First-principles data

According to r²SCAN+rVV10, NbSe$_{2}$ (niobium(IV) selenide) [#6] has a maximum atomic magnetic moment μ$_{max}$ of 0.36 μ_B, a saturation magnetization of 0.00 T and an absolute value of the spin polarization at E$_{F}$ of 0.00 %.

At the r²SCAN+U level, NbNiBa$_{2}$O$_{6}$ [#194] shows a computed electronic band gap of 1.61 eV.

According to DFT-r2SCAN, AlZnRh$_{2}$ (110) [#225] (remark: on (110), O next to Al, H to Rh) has a r²SCAN barrier height E$_{b}$ for dissociative chemisorption of gaseous H$_{2}$O of 0.06 eV, a r2SCAN H$_{2}$O* dissociation barrier of 0.47 eV and a r2SCAN transition-state energy for H$_{2}$O dissociation of 0.06 eV.

At the DFT-r2SCAN level, SnNiEr [#186] shows a mean atomic volume of 20.1 A^3/atom. Experimentally, SnNiEr (Pnma) has a volume of 19.88 Å³/atom (diffraction).

According to DFT-r2SCAN, Al$_{8}$Tc$_{9}$Ge$_{10}$ [#8] has a mean atomic volume of 14.2 A^3/atom.

According to DFT-r2SCAN, Co6InSnC2 [Fm-3m] has an elastic shear modulus of 106 GPa and an E of 270 GPa.

According to DFT-r2SCAN, Hf$_{7}$RbN$_{8}$ [#164] has a magnetic moment of 0.00 μB/atom.

According to DFT-r2SCAN, berlinite (AlPO4) [P3121] has an ε$_{∞}$ (r2SCAN) of 2.36. Experimentally, it has an electronic permittivity of 2.35 (along c, optical value quoted from Weber's handbook).

According to DFT (LDA), La$_{2}$SbTe [#166] has a computed electronic band gap of 0.00 eV.

According to a hydrogen-like model (on r²SCAN+rVV10's band mass), the H interstitial in CuBS$_{2}$ [#36] (remark: a hydrogen-like estimate) has an ionisation energy of the defect's deepest level with respect to the closer band edge of 0.15 eV and an acceptor ionisation energy (E$_{A}$ − E$_{V}$) of 0.15 eV.

According to DFT-r2SCAN, the (210) surface of Zr2TaGa [Fm-3m] has a work function of 3.77 eV.

According to DFT-r2SCAN, Al$_{2}$InScO$_{6}$ (01$\bar{1}$1) [#164] has a surface energy γ of 1.46 J m-2.